[EAM (force field)] Ta (Im-3m): volume = 18.0 A^3/atom; vs experiment: volume = 18.01 Å³/atom (diffraction)
[DFT (PBE)] Ga2Al2GeO8 (C2/m), (001) surface, 15.2 Å film: conduction band minimum below the vacuum level = 5.23 eV
[DFT (PBEsol)] cinnabar-type cadmium(II) telluride(101̄0) surface, d_slab = 5.2 Å: calculated electronic band gap = 1.22 eV; vs experiment: bulk CdTe (F-43m): band gap = 1.44 eV (298 K)
[DFT-LDA] InF₃ (indium trifluoride) (R3̄c, No. 167), (112̄0)-oriented surface, d_slab = 8.1 Å: ionization energy = 9.71 eV